DFT results

1. Pb2Sb2Te5 (P-3m1): hybrid DFT (HSE06) computed band gap 0.0 eV
2. KAg2BaO4 (P4/mmm): DFT (r2SCAN) computed band gap 0.0 eV
3. Os5Hf3Sc4 (P4/mmm): DFT (r2SCAN) computed band gap 0.0 eV
4. zincochromite (Cr2ZnO4): DFT (r2SCAN) computed band gap 2.6 eV
5. CrTa2B2 (P4/mbm): DFT (r2SCAN) computed band gap 0.0 eV
6. Mo2BaGe2 (I4/mmm): DFT (r2SCAN) computed band gap 0.0 eV
7. LuNd2O4I (P4/mmm): DFT (PBE) (remark: 4f levels left out) computed band gap 1.9 eV
8. Al2Rb2H3 (Pmma): hybrid DFT (HSE06) computed band gap 0.0 eV
9. AuCd (P63/mmc): DFT (r2SCAN) computed band gap 0.0 eV
10. Si3P2H6 (I213): DD-r2SCANH computed band gap 6.6 eV
11. MgCuLuS3 (Cmcm): DFT (r2SCAN) computed band gap 1.6 eV
12. Hg2Y (I4/mmm): DFT (r2SCAN) computed band gap 0.0 eV
13. PtCs2Te2 (Immm): hybrid DFT (HSE06) computed band gap 1.8 eV
14. colquiriite AlCaLiF6: hybrid DFT (HSE06) computed band gap 10.2 eV; vs measured: band gap 12.65 eV (single crystal, synchrotron VUV reflection and luminescence excitation spectra)
15. NbI5 (P-1): hybrid DFT (HSE06) computed band gap 1.4 eV; vs measured: NbI5 (phase not stated): band gap 1.0 eV
16. Ba2SiSe4 (P21/m): r2SCAN+rVV10 computed band gap 2.8 eV
17. InTlTe2 (I-4m2): r2SCAN+rVV10 computed band gap 0.6 eV; vs measured: InTlTe2 (I4/mcm): band gap 0.86 eV (indirect)
18. zinc-blende InP (F-43m): an optimally tuned hybrid with spin-orbit coupling computed band gap 1.3 eV; vs measured: band gap 1.35 eV (sphalerite, at Γ)
19. V2MnSi2 (P4/mbm): DFT (r2SCAN) computed band gap 0.0 eV
20. Ta2Sr4O9 (P321): hybrid DFT (HSE06) computed band gap 5.5 eV; vs measured: Ta2Sr4O9 (cubic): band gap 4.81 eV (powder)
21. Sn3La2Sr3 (P63/mcm): DFT (r2SCAN) computed band gap 0.0 eV
22. Co2K2O5 (Fdd2): r2SCAN+U computed band gap 1.5 eV
23. ScCrN2 (C2/c): hybrid DFT (HSE06) computed band gap 2.4 eV
24. AlHg3F6 (R-3m): DFT (r2SCAN) computed band gap 2.1 eV